Computed values

ordered Mg0.75Zn0.25S (#156) | r²SCAN | atomic volume: 21.8 Å³/atom
B2Te5 (#87) | PW91 | atomic volume: 27.4 Å³/atom
TaNb2C3 (tantalum niobium carbide) (#12) | GGA-PBEsol | atomic volume: 11.0 Å³/atom
YRe2 intermetallic (#194) | PET-MAD-S 1.6 (machine-learned potential) | atomic volume: 18.8 Å³/atom
Ba3HfTi2O9 (barium hafnium titanium oxide) (#25) | PET-OMat-S (machine-learned potential) | atomic volume: 14.0 Å³/atom
CuAu-ordered Ga2SbAs (P-4m2) | GGA-PBE | atomic volume: 26.8 Å³/atom
orthorhombic lead chloride | GGA-PBEsol | atomic volume: 25.6 Å³/atom; vs expt.: volume = 25.91 Å³/atom (diffraction)
δ′-NbN (P63/mmc), -0.8% uniaxial strain along [1-100] | MACE-MPA-0 (machine-learned potential) | atomic volume: 10.9 Å³/atom; vs expt.: unstrained NbN (P63/mmc): volume = 10.55 Å³/atom (diffraction)
P4SeS5 (Cm), at 2 GPa | PBE+D3(BJ) | atomic volume: 17.8 Å³/atom
NbW2Mo3C6 (niobium tungsten molybdenum carbide) (#156), under uniaxial strain of +4.5% in the [11-20] direction | GGA-PBE | atomic volume: 10.9 Å³/atom
ZrTaTi6Si8 (Pmm2) | SevenNet-l3i5 (machine-learned potential) | atomic volume: 15.4 Å³/atom
TiTaC2 (titanium tantalum carbide) (#123) | PET-OMAD-S (machine-learned potential) | atomic volume: 10.4 Å³/atom
Ag3In4 (I4/mmm), -1.5% uniaxial strain along [001] | GGA-PBEsol | atomic volume: 21.3 Å³/atom
YNbC2 (yttrium niobium carbide) (#166) | GGA-PBE | atomic volume: 13.2 Å³/atom
La3MnBr3 (Pm-3m), no spin | GGA-PBE | atomic volume: 31.1 Å³/atom
ordered Hf0.5Zr0.5Cl4 (#3), biaxial ε∥ = +1%, (001) plane | PET-OMAD-S+D3(BJ) (machine-learned potential) | atomic volume: 25.9 Å³/atom